Simulation summary

SrSi6N8 (Imm2) | PBE | calculated band-gap energy 3.22 eV; vs lab value: band gap 3.6 eV (powder, diffuse reflectance edge)
La2MoSbTe2 (P-4m2) | PBE | calculated band-gap energy 0.00 eV
Ti2S3Se (P3m1), on the lattice of Hf2S3Se | PBE+D3(BJ) (remark: doubtful: the gap is so narrow that the bands may be crossed or inverted) | calculated band-gap energy 0.07 eV
chalcopyrite AgGaS2 (I-42d) | HSE06@PBE | calculated band-gap energy 2.20 eV; vs lab value: band gap 2.68 eV (chalcopyrite)